Formula & Symmetry & Method & Remark & Result & experiment \\
\hline
Ba2YTaO6 & Fm-3m & PBE0 & - & optical permittivity ε$_{opt}$ 4.03 & - \\
2H-tin disulfide & - & r2SCAN+D4 & - & ω$_{max}$(Γ) with LO-TO splitting 359 cm^-1 & - \\
La$_{2}$ZrS$_{5}$ & Pnma, orthorhombic & vdW-DF3-opt2 & - & volume per atom 21.5 Å³ per atom & volume 21.71 Å³/atom (100 K, diffraction) \\
K$_{2}$CuNbS$_{4}$ & Fddd, orthorhombic & r2SCAN & - & volume per atom 26.5 Å³ per atom & volume 26.50 Å³/atom (diffraction) \\
magnetite (ferroferric oxide) & - & PBEsol & the same as without the splitting, since it is a metal in PBEsol & ω$_{max}$(Γ) with LO-TO splitting 624 cm^-1 & - \\
B33 ZrNi & Cmcm & r2SCAN+D4 & - & formation enthalpy -0.44 eV per atom & formation enthalpy -97.1 kJ/mol (powder, calorimetry) \\
spinel CuV$_{2}$S$_{4}$ & - & r2SCAN & - & a-axis lattice constant 9.860 angstrom & a = 9.824 Å (spinel) \\
antifluorite Li2Te & Fm-3m & HSE06 & - & volume per atom 22.7 Å³ per atom & volume 22.93 Å³/atom (diffraction) \\
cubic BTO & Pm$\bar{3}$m, cubic & revTPSS & - & calculated smallest direct band-gap energy E$_{g}$,dir 2.00 eV & band gap 3.41 eV (thermal gap from high-temperature equilibrium conductivity (above 600 C), conductivity minimum vs PO2) \\
o-silicon phosphide & - & rev-vdW-DF2 & - & formation enthalpy -0.15 eV per atom & formation enthalpy -61.9 kJ/mol, or -0.321 eV/atom (298 K) \\
rhombohedral bismuth telluride & - & MS2 & without LO-TO splitting & highest Γ-point phonon frequency 142 cm^-1 & highest zone-centre phonon 134 cm⁻¹ (single crystal, 298 K, A1g Raman mode, bulk, Raman spectroscopy) \\
Ca4LaO(BO3)3 & Cm & r2SCAN0 & - & calculated smallest direct band-gap energy E$_{g}$,dir 7.14 eV & - \\
PbSiO3 & P2/c & rVV10 & - & formation enthalpy -2.29 eV per atom & formation enthalpy -273.83 kcal/mol, or -2.3749 eV/atom (alamosite) \\
AlB2-type scandium diboride & - & optB88-vdW & - & shear modulus of a randomly oriented polycrystal 193 GPa; tensile modulus (isotropic) 433 GPa; effective isotropic Poisson ratio 0.124; elastic modulus C$_{11}$ 490 GPa; elastic modulus C$_{12}$ 51.0 GPa; elastic modulus C$_{13}$ 69.4 GPa & Young's modulus 480 GPa (experiment quoted from Levchenko et al.) \\
A15 Cr$_{3}$Ir & - & B3LYP & - & volume per atom 14.7 Å³ per atom & volume 12.71 Å³/atom (diffraction) \\
tetragonal zirconium dioxide & - & r2SCAN & of the electrons alone, at long wavelengths & linear birefringence 0.130 & ZrO2 (baddeleyite, P21/c): size of the birefringence 0.07 (single crystal, at 589 nm) \\
CsOs$_{2}$O$_{6}$ & Fd$\bar{3}$m, cubic & B3LYP & - & formation enthalpy -1.27 eV per atom & - \\
LiZnN & F-43m & rVV10 & - & volume per atom 10.1 Å³ per atom & volume 9.67 Å³/atom (diffraction) \\
CrB-type PrNi & - & PBEsol & - & volume per atom 21.3 Å³ per atom & volume 22.06 Å³/atom (diffraction) \\
BaZnF4 & Cmc21 & optB86b-vdW & - & incompressibility 59 GPa & - \\
Cr$_{5}$B$_{3}$ & I4/mcm, tetragonal & PBE & - & net magnetization 0.00 μ_B/atom & - \\
Tm2CdS4 & Fd-3m & BLYP & - & formation enthalpy -1.78 eV per atom & - \\
CsCdAuS$_{2}$ & Cmme, orthorhombic & rVV10 & - & a-axis lattice constant 6.657 angstrom; unit-cell parameter b 13.885 angstrom; c-axis lattice parameter 6.213 angstrom & a = 6.583, b = 14.055, c = 6.037 Å (diffraction, on the paper's own axes) \\
natisite-type Li$_{2}$TiGeO$_{5}$ & - & r2SCANh & - & a-axis lattice constant 6.584 angstrom; c-axis lattice parameter 4.422 angstrom & a = 6.611, c = 4.437 Å (X-ray powder diffraction) \\